DFT results

SevenNet-0 (machine-learned potential) gives La4SbSe2Si [Imma] an average volume per atom of 30.6 Å³ per atom.
DFT (r2SCAN) predicts that B3C2Gd2 [Cmmm] (+0.75% uniaxial deformation along [001]) has a calculated band-gap energy of 0.00 eV.
rev-vdW-DF2 predicts that C6N4 [P21/c] (remark: doubtful) has an orientationally averaged effective hole mass (harmonic average) of 2.029 m0.
DFT (r2SCAN) gives BGa6P6Sb [R3m] a formation energy of -0.30 eV/atom.
DFT (LDA) predicts that Ta5Ru [Cmmm] (+4.5% shear strain between [010] and [100]) has a density of states within about 0.2 eV of the Fermi energy of 0.728 states/eV per atom.
hybrid DFT (HSE06) gives lead cadmium tin telluride (Pb2CdSnTe4) [R3m] (-0.5% uniaxial deformation along [0001]) (remark: doubtful: the cell may not be fully relaxed) a calculated minimum vertical band gap of 0.943 eV and a strain energy of 0.262 meV/atom.
DFT-PBEsol gives Cu2HgSSnTe3 [Cm] (+3% uniaxial deformation along [010]) an average volume per atom of 27.4 Å³ per atom.
As measured, NbPt2 (Immm) has a volume of 15.60 Å³/atom (diffraction). r2SCAN-L predicts that NbPt2 [Fd-3m] has an average volume per atom of 16.8 Å³ per atom.